First-principles data

At the MEAM (force field) level, B20 AlPt (P213) (uniaxially strained by +1.2% along [111]) (remark: without LO-TO splitting) shows a highest-frequency Γ mode without LO–TO splitting of 437 cm-1.

At the BEEF-vdW level, Heusler Pd2SnZr (remark: without LO-TO splitting) shows a highest-frequency Γ mode without LO–TO splitting of 153 cm-1.

At the PBEsol level, NbSnZn6 (P4/mmm) (remark: without LO-TO splitting) shows a highest-frequency Γ mode without LO–TO splitting of 227 cm-1.

At the r²SCAN level, Hg3MgS2Te2 (Pm) ((001)-plane biaxial strain: -0.8%) (remark: without LO-TO splitting) shows a highest-frequency Γ mode without LO–TO splitting of 344 cm-1.

According to PET-MAD-S 1.6 (machine-learned potential), ordered PbSe0.8Te0.2 (R-3m) (at 4 gigapascals) (remark: without LO-TO splitting) has a highest-frequency Γ mode without LO–TO splitting of 171 cm-1.

According to PBEsol, Ru (uniaxially strained by -1.5% along [11-20]) (remark: without LO-TO splitting) has a highest-frequency Γ mode without LO–TO splitting of 263 cm-1.

According to SevenNet-l3i5 (machine-learned potential), Ir5Pt3 (P4/mmm) (on the lattice of Ir5Rh3) (remark: without LO-TO splitting) has a highest-frequency Γ mode without LO–TO splitting of 187 cm-1.

At the CAM-B3LYP level, Ba2CuAuO4 (C2/m) (remark: without LO-TO splitting) shows a highest-frequency Γ mode without LO–TO splitting of 663 cm-1.

According to PBEsol, H2RbSn (C2) (same cell size and shape as RbGeH2) (remark: without LO-TO splitting) has a highest-frequency Γ mode without LO–TO splitting of 1582 cm-1.

At the r²SCAN level, Al3BP3Sb (Amm2) (remark: without LO-TO splitting) shows a highest-frequency Γ mode without LO–TO splitting of 587 cm-1.

According to rVV10, Bi3Br4S4Sb (P1) (+2.4% equibiaxial strain in (100), other strain components zero) (remark: without LO-TO splitting) has a highest-frequency Γ mode without LO–TO splitting of 291 cm-1.

According to r²SCAN, Al2AsGa2Sb3 (P3m1) (+2% equibiaxial strain in (11-20), other strain components zero) (remark: without LO-TO splitting) has a highest-frequency Γ mode without LO–TO splitting of 316 cm-1.

According to r2SCAN+D3(BJ), Se4Sn3Te2 (P-3m1) (uniaxial ε_[11-20] = +1.6%, ε⊥ = 0) (remark: without LO-TO splitting) has a highest-frequency Γ mode without LO–TO splitting of 240 cm-1.

At the vdW-DF3-opt2 level, IrRbTe2 (P63/mmc) (remark: without LO-TO splitting) shows a highest-frequency Γ mode without LO–TO splitting of 176 cm-1.

According to r²SCAN, LaAgPt2Zn2 (Cccm) (on the lattice of LaAgPt2Al2) (remark: without LO-TO splitting) has a highest-frequency Γ mode without LO–TO splitting of 256 cm-1.

According to LDA, KSbZn (F-43m) (remark: without LO-TO splitting) has a highest-frequency Γ mode without LO–TO splitting of 182 cm-1.

At the rVV10 level, Hf2SnS4TeSe (Cm) (remark: without LO-TO splitting) shows a highest-frequency Γ mode without LO–TO splitting of 304 cm-1.

As measured, InN (F-43m) has a highest zone-centre phonon of 457 cm⁻¹ (film, Raman scattering). According to vdW-DF2, InN (P-6m2) (remark: without LO-TO splitting) has a highest-frequency Γ mode without LO–TO splitting of 232 cm-1.

At the r²SCAN level, Nb3Ru (Fm-3m) (remark: without LO-TO splitting) shows a highest-frequency Γ mode without LO–TO splitting of 233 cm-1.

At the PBEsol level, Ca2HP (P-3m1) (remark: without LO-TO splitting) shows a highest-frequency Γ mode without LO–TO splitting of 535 cm-1.

At the SevenNet-0 (machine-learned potential) level, Ir7W (Fm-3m) (remark: without LO-TO splitting) shows a highest-frequency Γ mode without LO–TO splitting of 115 cm-1.

At the PET-OMat-S (machine-learned potential) level, ZrTiPt (P4/nmm) (remark: without LO-TO splitting) shows a highest-frequency Γ mode without LO–TO splitting of 282 cm-1.

According to LDA, L12 Co3Ta ((111)-plane biaxial strain: +2.4%) (remark: without LO-TO splitting) has a highest-frequency Γ mode without LO–TO splitting of 270 cm-1.

According to HSE06, Ca3Cu2Mg (P4/mmm) ((100)-plane biaxial strain: +0.5%) (remark: without LO-TO splitting) has a highest-frequency Γ mode without LO–TO splitting of 193 cm-1.

At the PBEsol level, MoNbW10 (P-1) (remark: without LO-TO splitting) shows a highest-frequency Γ mode without LO–TO splitting of 270 cm-1.

At the r²SCAN level, Al3BN4 (P-43m) ((110)-plane biaxial strain: -0.5%) (remark: without LO-TO splitting) shows a highest-frequency Γ mode without LO–TO splitting of 793 cm-1.

At the GFN1-xTB (tight binding) level, Pb4CdSe5 (R-3m) (remark: without LO-TO splitting) shows a highest-frequency Γ mode without LO–TO splitting of 190 cm-1.

According to MACE-MPA-0 (machine-learned potential), N4TaTi2W (I4/mmm) (remark: without LO-TO splitting) has a highest-frequency Γ mode without LO–TO splitting of 573 cm-1.

At the r²SCAN level, BaBrClH (Pm) ((001)-plane biaxial strain: +1%) (remark: doubtful: two programs disagree under PBEsol; without LO-TO splitting) shows a highest-frequency Γ mode without LO–TO splitting of 4375 cm-1.

According to MACE-MPA-0 (machine-learned potential), CoFeSiTi (F-43m) ((001)-plane biaxial strain: +0.75%) (remark: without LO-TO splitting) has a highest-frequency Γ mode without LO–TO splitting of 348 cm-1.

At the PBEsol level, Ir2MoTi3 (Cmmm) ((001)-plane biaxial strain: -1%) (remark: without LO-TO splitting) shows a highest-frequency Γ mode without LO–TO splitting of 302 cm-1.

According to PET-MAD-S 1.6 (machine-learned potential), C3NZr4 (P4/mmm) (remark: without LO-TO splitting) has a highest-frequency Γ mode without LO–TO splitting of 547 cm-1.